DFT results

Crystal  Symmetry  System  Functional  Remark  Volume [Å³/atom]  experimental value
monoclinic TaNbC₂  C2/m  under uniaxial strain of -0.8% in the [001] direction  DFT-PBEsol  -  11  -
Cu2WS4  P-42m  -3% biaxial strain in the (001) plane  PBE+D3(BJ)  -  20  -
Pb2FeBiO6  Fm-3m  at 7.5 GPa  MACE-MPA-0 (machine-learned potential)  not the ground state  13  -
AlF3  Pm-3m  -  BLYP  -  12  AlF3 (R-3c): volume 10.90 Å³/atom (diffraction)